Simulation summary

Within r2SCAN, delafossite copper(I) aluminate (R-3m) ((0001)-plane biaxial strain: +1.6%) is found to have an electron effective mass of 0.71 m0.
When unstrained ZnO (P63mc) is measured, the highest zone-centre phonon is 551.7 cm⁻¹ (single crystal, 10 K, inelastic neutron scattering). ZnO (F-43m) (-4.5% biaxial strain in the (110) plane, other dimensions held) was studied in LDA (remark: without LO-TO splitting), where its maximum zone-center phonon frequency (no LO-TO splitting) equals 531 1/cm.
Nb1 Si8 Ta2 Zr1 (Amm2) was studied in r2SCAN, where its density of states within about 0.4 eV of the Fermi energy equals 0.382 states/eV per atom.
Within LDA, C4 Ge1 Pb5 (R3m) is found to have a mean atomic volume of 19.2 Å³ per atom.
InScO3 (R32) was studied in PBEsol, where its theoretical bandgap energy equals 2.84 eV.
ordered Ta0.5Nb0.5N (Imm2) was studied in PBEsol, where its theoretical min. direct gap equals 0.621 eV.
Within PBE+D3, α-germanium(IV) nitride is found to have a theoretical min. direct gap of 1.947 eV.
As measured, GaP (F-43m) has a bulk modulus of 88.3 GPa. gallium(III) phosphide (R-3m) was studied in PBE, where its bulk modulus equals 66 GPa.